Simulation summary

## GaCu4Sc (space group Cmmm), using the YCu4Ga cell parameters
HSE06 results
computed bandgap energy: 0.0 eV

## RhLiNa2Cl6 (space group R3)
HSE06 results
computed bandgap energy: 3.7 eV

## GaInTe2 (space group I4/mcm), -1.5% uniaxial deformation along [100]
LDA results
computed bandgap energy: 0.0 eV

## Rh3AsP (space group I2_12_12_1), +1.6% equibiaxial strain in (100)
BEEF-vdW results
computed bandgap energy: 0.0 eV

## Al5C3N (space group P6_3mc), +1.5% equibiaxial strain in (10-10)
MVS results
computed bandgap energy: 1.1 eV
observed: unstrained Al5C3N (alloy, P63/mmc): band gap = 2.2 eV

## calcium pyroantimonate (space group P-1)
r2SCAN results
computed bandgap energy: 2.9 eV
observed: Ca2Sb2O7 (Imma): optical gap = 4.5 eV (from a Tauc plot, at an unstated temperature, by diffuse reflectance, on a powder)

## Ga3AsN2 (space group I-4m2)
BEEF-vdW results
computed bandgap energy: 0.0 eV

## monteponite (cadmium oxide), -0.75% equibiaxial strain in (110)
HSE06 results
computed bandgap energy: 0.9 eV
observed: unstrained CdO (Fm-3m): optical gap = 2.3 eV (direct)

## Lu2SiS (space group R-3m), using the Sc2SiS cell parameters
HSE06 results
computed bandgap energy: 0.0 eV

## AlB2N3 (space group I-4m2), +1% biaxial (001) strain at constant perpendicular cell length
RS-DDH results
computed bandgap energy: 5.0 eV

## aluminum sulfide (space group P3m1)
DD-RSH-CAM results
computed bandgap energy: 3.3 eV
observed: Al2S3 (α, P61): band gap = 4.1 eV (300 K)

## Ga2S3 (space group R-3c)
GW (G0W0@r2SCAN) results
computed bandgap energy: 1.7 eV
observed: Ga2S3 (monoclinic, Cc): band gap = 3.05 eV (single crystal, 300 K, thermoreflectance)

## ThCaCs2Se4 (space group P2/m)
r2SCAN results
computed bandgap energy: 2.2 eV

## herzenbergite (tin monosulfide), +3% equibiaxial strain in (100)
HSE06 results
remark: doubtful: the result may owe much to the strain of another method's geometry
computed bandgap energy: 1.7 eV
observed: unstrained SnS (orthorhombic, Pnma): band gap = 1.1 eV (approximate)

## InCsS2 (space group I-4m2)
SG4 results
computed bandgap energy: 1.7 eV

## VTl3Se3S (space group R3m)
HSE06 results
computed bandgap energy: 2.4 eV

## Al4ZnRh (space group I4_1/amd)
HSE06 results
computed bandgap energy: 0.0 eV

## TlGaSSe (space group C2/m), +3% uniaxial strain along [100], other dimensions held
HSE06 results
computed bandgap energy: 1.1 eV

## dimolybdenum carbide (space group Pnnm), using the Nb2C cell parameters
HSE06 results
computed bandgap energy: 0.0 eV
observed: unstrained Mo2C (phase not stated): band gap = 0 eV (a metal, no gap)

## In5GaSe6 (space group Cm)
r2SCAN+D3(BJ) results
computed bandgap energy: 1.2 eV

## SnSi3Ge6 (space group Cm), at 8 GPa
r2SCAN results
computed bandgap energy: 0.4 eV

## VZr2C3 (space group Immm), using the Zr2TiC3 cell parameters
HISS results
computed bandgap energy: 0.0 eV

## HfZr3N4Se2 (space group Cm)
GW (G0W0@r2SCAN) results
computed bandgap energy: 1.0 eV

## GaPtZrLi (space group F-43m)
DD-PBE0 results
computed bandgap energy: 1.6 eV

## dimanganese nitride (space group Pnnm)
HSE06 results
computed bandgap energy: 0.0 eV

## Ag2SrTe2 (space group P-3m1)
GW (G0W0@r2SCAN) results
computed bandgap energy: 1.8 eV

## half-Heusler IrZrSb
HSE12 results
computed bandgap energy: 2.4 eV
observed: optical gap = 1.9 eV (diffuse reflectance)

## AgCs3Br4 (space group Pm-3m)
B1WC results
computed bandgap energy: 2.7 eV

## Al8P4As3Sb (space group P3m1), -2.25% [11-20] uniaxial strain, lateral dimensions fixed
HLE17 results
computed bandgap energy: 1.0 eV

## Sr3GeO5 (space group P-43m)
PBEsol results
computed bandgap energy: 2.3 eV

## RhZrTa4 (space group P4/mmm)
HSE06 results
computed bandgap energy: 0.0 eV

## Zn3MgS2Te2 (space group Amm2)
HISS results
computed bandgap energy: 2.3 eV